First-principles data

Crystal & Space group & System & Theory & Remark & Result & expt. \\
\hline
Zr$_2$AgZn$_6$ & P6/mmm & - & SevenNet-0 (machine-learned potential) & - & lowest Γ-point phonon frequency excluding acoustic modes (imaginary reported as negative) 47.48 cm^-1 & - \\
MnFeCoPd & P4mm & neutral Fe$_{Mn}$, 32 atoms per supercell & SOGGA & - & near-Fermi-level density of states (DOS, window half-width ≈ 0.4 eV) 1.214 states/eV per atom; spin polarisation near the Fermi level 8.33 %; total magnetization of the cell 54.74 Bohr magnetons; maximum local spin moment 2.819 Bohr magnetons & - \\
LuFe$_4$B & P6/mmm & - & BEEF-vdW & - & near-Fermi-level density of states (DOS, window half-width ≈ 0.4 eV) 0.772 states/eV per atom; spin polarisation near the Fermi level -27.07 %; maximum local spin moment 2.322 Bohr magnetons & - \\
RhNiCu$_2$ (010) & C2/m & slab thickness = 5.1 Å & DFT-HSE06 & - & net spin moment 0.49 μB/atom & - \\
BiIO$_4$ & Pca2$_1$ & - & r²SCAN+D3(BJ) & - & calculated width of the largest electronic gap close to E$_F$ 2.841 eV; calculated HOMO-LUMO energy gap ΔE$_{HL}$ 2.841 eV & band gap 3.0 eV (powder, UV-vis diffuse reflectance) \\
Hf$_4$SiN$_2$ & Cmcm & neutral v$_{Si}$, 42-atom supercell, elemental reference states & DFT-PBEsol & - & E$_f$ 2.25 eV & - \\
V$_{12}$MnAl$_3$ & Pmmm & - & SG4 & - & near-Fermi-level density of states (DOS, window half-width ≈ 0.4 eV) 1.169 states/eV per atom & - \\
Mg$_4$AlNbO$_8$ & F$\bar{4}$3m & neutral v$_{Nb}$, 56 atoms per supercell & DFT-PBEsol & - & total magnetization of the cell 5 Bohr magnetons; maximum local spin moment 0.742 Bohr magnetons & - \\
ordered In$_{0.2}$Ga$_{0.8}$Sb & I$\bar{4}$ & - & DFT-HSE06 & - & lattice parameter a 9.831 Å; cell parameter along the c axis 6.223 Å; volumetric mass density 5.536 g/cm3; mean NN distance 2.677 Å; smallest interatomic separation 2.660 Å & - \\
Co$_4$Fe$_4$PdPt$_3$Ni$_4$ & C2/m & - & DFT-PBEsol & - & net spin moment 1.39 μB/atom & - \\
La$_4$Pd$_3$PtP$_2$As$_2$O$_4$ & Fmm2 & - & MS-B86bl & doubtful: it includes the strain energy of another functional's geometry & formation enthalpy -1.92 eV/atom & - \\
Ta$_2$PdAl$_3$ & P6$_3$/mmc & - & MS-PBEl & - & near-Fermi-level density of states (DOS, window half-width ≈ 0.4 eV) 0.385 states/eV per atom & - \\